r2SCAN meta-GGA gives the (110) surface of ZnBe₃Se₄ [I4̄2m] a surface energy of 0.5 J/m2.
r²SCAN+rVV10 predicts that the (021) surface of Hg₂SiF₅ [Cm] (remark: perhaps lowered by a distortion) has a surface energy of 0.3 J/m2.
r2SCAN meta-GGA predicts that Sr3Ni2O5 [Immm] has a shear modulus of elasticity of 76 GPa and a modulus of elasticity of 188 GPa.
r2SCAN meta-GGA predicts that FeB2 [Pnma] has an electronic contribution to the dielectric constant of 30.37, a lowest Γ-point optical vibrational wavenumber of 247 cm^-1 and a max. Gamma-point phonon frequency (incl. LO/TO splitting) of 947 cm^-1.
r2SCAN meta-GGA gives Ho₃RuC₄ [C2/m] (spin-orbit: if heavy) a ρ(300 K) for 8 nm × 8 nm wire (r2SCAN, SOC-corrected where applicable) of 63.4 μΩ cm.
HSEsol predicts that Tl₄SiS₄ [Cc] has a net spin moment of 0.0 μ_B/atom.
DD-r²SCANH with spin-orbit coupling predicts that SrZnO₂ (strontium zinc oxide) [Pnma] has a calculated VBM–CBM gap of 5.0 eV. In experiments on SrZnO2 (Pnma), the band gap is 3.95 eV (nanostructure, optical absorption edge).
r²SCAN+rVV10 gives the (023) surface of MgSn₂As₂ [Cmc2₁] (remark: may be polar) a surface energy of 0.6 J/m2.
the bands' velocities (r²SCAN, with PBEsol's spin-orbit correction) predicts that Pd2PtAg [Pmmm] (spin-orbit: if heavy) has a plasma frequency (r2SCAN, with any SOC correction) of 4.38 eV.
G0W0 from r²SCAN, with spin-orbit coupling where it matters, at 300 K predicts that pseudobrookite-type Sc₂TiO₅ has an n-type DOS effective mass m_d* at the G₀W₀ level of 9.94 m₀.
r2SCAN meta-GGA gives Mg₂Pd₂Ga [C2/c] a mean atomic volume of 17 Å3/atom.
r²SCAN, for the best-conducting or the mean polarisation gives Ta₅B₆ [Cmmm] (remark: above a zero of ε1 at 2.52 eV that is too damped to count) a ħω_p of the lowest plasmon (most conductive polarisation or polarisation average) of 23.73 eV.
an optimally tuned hybrid (PBE-based, with a spin-orbit correction) predicts that La₄Se₇S [P1] has a calculated lowest direct band gap minus fundamental band gap from the optimally tuned hybrid of 0.76 eV.
r2SCAN meta-GGA gives the (101̄) surface of Na₃HgF₇ [Cm] (remark: may be polar) a surface energy of 0.3 J/m2.
r²SCANh predicts that LuTiTaO₆ [P2₁/c] (remark: without LO-TO splitting) has a top zone-centre optical mode of 878 cm^-1.
phonons alone in r²SCAN, at 300 K predicts that Li₂In₅ [P4/mbm] has an electron mean free path λ at 300 K (r2SCAN) of 6.2 nm.